Task: estimate the HSE06 result for Al4PAs3 (space group Pmm2) (-4.5% uniaxial strain along [001]).
Answer: calculated band gap 1.72 eV

Q: What does r2SCAN give for LiNaTeO₄ (space group I4̄, tetragonal) (+2.4% axial strain along [110] at fixed cross-section)?
A: The lowest optical phonon at the zone centre (negative if imaginary) is 140.6 cm⁻¹.

Task: estimate the HSE12s result for MoGaO₄F (space group P4/nmm, tetragonal) (at 4 GPa).
Answer: calculated smallest direct gap 5.137 eV

Task: estimate the PBEsol result for V₂Ta₃TiN₆ (space group R32, rhombohedral) (using the TiTa₃Nb₂N₆ cell parameters).
Answer: resistivity from phonons at 300 K (in the basal plane) 64.78 μΩ cm, resistivity from phonons at 300 K (along c) 33.19 μΩ cm, electron-phonon coupling constant λ 0.359 and electrons' mean free path at 300 K 4.355 nm

Task: estimate the r2SCAN result for VGeP (space group P4/nmm).
Answer: density 6.035 g/cm³, mean distance to the nearest neighbour 2.436 Å, lattice constant a 3.395 Å, lattice constant c 7.379 Å and mean distance from the V site to its 9 nearest neighbours 2.582 Å

Q: What does r2SCAN give for GeSe2 (space group Fdd2) (remark: without LO-TO splitting)?
A: The top optical phonon is 321 cm⁻¹.

Task: estimate the optPBE-vdW result for Al₂CdZnAs₂O₂ (space group P2₁, monoclinic).
Answer: volume 18.4 Å³ per atom

Q: What does TM give for GaMg₂CsSe₄ (space group I4̄2m, tetragonal)?
A: The hole mass (harmonic mean over directions) is 0.640 m_e.

Q: What does r2SCAN give for CdSrC₂N₄ (space group R3̄m, rhombohedral) ((2,2) superlattice)?
A: The volume is 15.2 Å³ per atom.

Task: estimate the SevenNet-l3i5 (machine-learned potential) result for B1 indium nitride.
Answer: volume 13.1 Å³ per atom
In the lab, InN (P63mc) shows a volume of 15.39 Å³/atom (diffraction).

Q: What does N12 give for BaSb2O6 (space group Pbam)?
A: The mean electron mass is 0.30 electron masses.

Q: What does evGW@r2SCAN give for strontium peroxide (space group Cmcm, orthorhombic) (+0.75% [001] uniaxial strain)?
A: The calculated smallest direct gap is 6.818 eV.

Q: What does HSE06 give for ZrIr2Zn (space group P4/mmm) (-1.5% biaxial strain in the (110) plane)?
A: The density of states within about 0.2 eV of the Fermi level is 0.133 states/eV per atom, the energy relative to the unstrained cell is 9.076 meV/atom and the mean in-plane stress, positive in tension is -6.458 GPa.

Task: estimate the r2SCAN result for Lu₂TeS (space group R3m, rhombohedral).
Answer: density of states within about 0.2 eV of the Fermi level 0.149 states/eV per atom and mean Fermi velocity 3.725 10⁵ m/s

Task: estimate the PBEsol result for ZnNaP (space group P6̄m2, hexagonal).
Answer: elastic constant C13 5.19 GPa, elastic constant C33 53.84 GPa, elastic constant C44 6.97 GPa and Poisson's ratio (Hill average) 0.285

Task: estimate the LDA result for HgCdTe₂ (space group R3m, rhombohedral) (remark: without LO-TO splitting).
Answer: top optical phonon 165 cm⁻¹